crystal & symmetry & case & method & remark & result & measured \\
\hline
LiAgCl₂ (112̄0) & R3m & 8.0 Å film & hybrid DFT (HSE06) & - & calculated E_gap 4.4 eV & - \\
BaSnGe₂ & Cmcm & - & DFT (r2SCAN) & - & volume 28 Å^3/atom & - \\
Sc₇AlN₈ & C2/m & neutral scandium vacancy (site 1 of 4), 32-atom cell, from the pure elements & DFT (r2SCAN) & doubtful: it includes the strain energy of another functional's geometry & E_f 10.2 eV & - \\
4H-ZnS & - & - & HSE06@PBE & - & calculated minimum direct band gap 3.184 eV & band gap = 3.85 eV (4H) \\
AuAlTe₂ & R3m & - & SevenNet-0 (machine-learned potential) & - & bulk modulus B0 45 GPa & - \\
monoclinic NaOH & P21/m & (010) surface, 10.1 Å film & hybrid DFT (HSE06) & - & IP 5.3 eV & - \\
LiH & Fm-3m & (110) surface, 5.7 Å film & DFT-LDA & - & EA 1.6 eV & - \\
beta-HgS (110) & - & 22.9 Å film & DFT (PBEsol) & - & IP 5.5 eV & HgS (phase not stated): ionisation energy = 5.9 eV (photoelectric threshold) \\
TaWCN & Cm & - & r2SCAN+rVV10 & doubtful: it includes the strain energy of another functional's geometry & energy of mixing ΔE_mix (reference states: TaWN₂ and TaWC₂, both in space group Pmm2) -195.0 meV/atom & - \\
Ni & - & - & DFT (PBE) & - & unit-cell parameter a 3.520 Å & a = 3.52 Å (fcc, 298 K) \\
SnSiO₄ & Cmmm & - & HSE06@PBE & - & calculated minimum direct band gap 3.661 eV & - \\
GePb₂ & I4̄m2 & neutral lead vacancy (next to 4 Ge), 30-atom cell, Pb-rich & optB88-vdW & doubtful: it includes the strain energy of another functional's geometry & E_f 0.7 eV & - \\
HfPtSi2 & Pmc21 & - & DFT (PBE) & - & calculated E_gap 0.0 eV & - \\
BiSbSeTe2 & R3m & sheet, 2 layers & HSE06@PBE & doubtful & IP 4.9 eV & - \\
cubic K2PtBr6 & Fm-3m & (111) surface, 17.3 Å film & DFT (PBE) & - & surface formation energy 0.1 J m-2 & - \\
TaMoS₃Se & P3m1 & phosphorus atom occupying a sulfur lattice site (site 1 of 3), 1 in 12 & PET-MAD-S 1.6 (machine-learned potential) & doubtful: it includes the strain energy of another functional's geometry & energy of substitution 2.0 eV & - \\
CoNiSi₄ (100) & P4/nmm & 5.6 Å film & DFT (PBE) & - & N(E) within ~0.2 eV of EF 0.460 states/eV per atom & - \\
perovskite BaSnO₃ & - & strontium atom occupying a barium lattice site, 1 in 8 & HSE06@PBE & - & calculated largest spacing between adjacent energy levels near the Fermi level 2.676 eV; calculated highest occupied to lowest unoccupied eigenvalue gap 2.676 eV & undoped BaSnO3 (cubic perovskite, Pm-3m): band gap = 2.95 eV (single crystal, optical transmission) \\
CoNi₂Si₆ & P3̄m1 & - & DFT (PBEsol) & - & unit-cell parameter a 3.766 Å; c-axis length 9.324 Å & - \\
Ti₇C₃N₄ & R3m & sulfur atom occupying a nitrogen lattice site (site 3 of 4), 25% S & DFT-LDA & - & N(E) within ~0.4 eV of EF 0.380 states/eV per atom & - \\
Nb₂W₂Mo & C2/m & - & DFT (PBEsol) & - & N(E) within ~0.2 eV of EF 0.498 states/eV per atom & - \\
Sn₂SSe₃ & Pc & free-standing 2D crystal, 1 layer & HSE06@PBE & doubtful & EA 4.9 eV & - \\
PbSnSe₂Te & R3m & free-standing 2D crystal, 1 layer & rev-vdW-DF2 & - & calculated E_gap 0.0 eV & - \\
monoclinic GeP & C2/m & - & r2SCAN+D3(BJ) & - & effective mass of electrons 0.41 mₑ & - \\